{"formula": "Ti3Ni5", "sg": "Cmmm", "xc": "BEEF-vdW", "remark": "doubtful: it includes the strain energy of another functional's geometry", "formation energy per atom [eV/atom]": -0.34}
{"formula": "CuSnSb2", "sg": "I-42d", "case": "ε_biax = +1.5% in the (001) plane, all other strains zero", "xc": "r2SCAN", "DOS within ~0.2 eV of EF [states/eV per atom]": 0.522, "strain energy [meV atom⁻¹]": 4.242, "⟨σ∥⟩ (tension positive) [GPa]": 1.573}
{"formula": "CdMgZn3O5", "sg": "P1", "case": "-2.4% uniaxial strain along [010]", "xc": "r2SCAN", "strain energy [meV atom⁻¹]": 2.323, "uniaxial stress σ (positive in tension) [GPa]": -2.221}
{"formula": "molybdenum digermanide (MoGe2)", "sg": "P6222", "xc": "r2SCAN", "bulk elastic modulus [GPa]": 176}
{"formula": "L12 TiPd3", "sg": "Pm-3m", "case": "+2.4% biaxial strain in the (111) plane", "xc": "LDA", "volume per atom [Å³/atom]": 14.5, "lab value": "unstrained TiPd3 (Pm-3m): volume = 13.94 Å³/atom (diffraction)"}
{"formula": "ordered InAs0.4Sb0.6", "sg": "Immm", "xc": "SevenNet-0 (machine-learned potential)", "bulk elastic modulus [GPa]": 53}
{"formula": "CaIn2Te4", "sg": "I422", "case": "-3% (001) biaxial strain", "xc": "r2SCAN", "volume per atom [Å³/atom]": 33.0}
{"formula": "BaSrCdLaTe4", "sg": "P2/m", "xc": "HSEsol", "remark": "doubtful: the average over energy may be far from the value at the Fermi level itself, and can even change the other way", "DOS within ~0.4 eV of EF [states/eV per atom]": 0.399}
{"formula": "Mn4RhPt", "sg": "F-43m", "xc": "TM", "remark": "not the ground state", "magnetic moment per atom [μB per atom]": 0.89}
{"formula": "MoRu3Ni2", "sg": "Amm2", "case": "+1% uniaxial strain along [100]", "xc": "MACE-MPA-0 (machine-learned potential)", "volume per atom [Å³/atom]": 13.4}
{"formula": "cubic perovskite strontium stannate", "case": "+1.5% (111) biaxial strain", "xc": "AM05", "calculated band gap [eV]": 1.01, "lab value": "unstrained SrSnO3 (Pnma): band gap = 4.1 eV"}
{"formula": "ScAgSe2", "sg": "R-3m", "xc": "LAK", "calculated band gap [eV]": 1.65}
{"formula": "Mg2CuScS4", "sg": "I-42m", "xc": "PBEsol", "elastic tensor component C13 [GPa]": 61.46, "elastic tensor component C33 [GPa]": 82.75, "elastic tensor component C44 [GPa]": 23.85, "Poisson's ratio (Voigt–Reuss–Hill average)": 0.389, "polycrystalline P-wave velocity [km s⁻¹]": 5.653, "transverse sound velocity vt of the polycrystalline aggregate [km s⁻¹]": 2.411}
{"formula": "ordered CoIr2Ga0.5Al0.5", "sg": "P4/mmm", "xc": "MACE-MPA-0 (machine-learned potential)", "Hill-averaged shear modulus GH [GPa]": 67.47, "Young's modulus (Voigt–Reuss–Hill average) [GPa]": 186.2, "elastic tensor component C11 [GPa]": 396.4, "elastic tensor component C12 [GPa]": 136.1, "elastic tensor component C13 [GPa]": 243.3, "elastic tensor component C33 [GPa]": 289.1}
{"formula": "MgB2GeO6", "sg": "R-3", "case": "P = 2 GPa", "xc": "r2SCAN", "median photon energy of the optical transitions [eV]": 12.92}
{"formula": "NaLi2MoO4", "sg": "I-42m", "xc": "PBEsol", "formation energy per atom [eV/atom]": -1.98}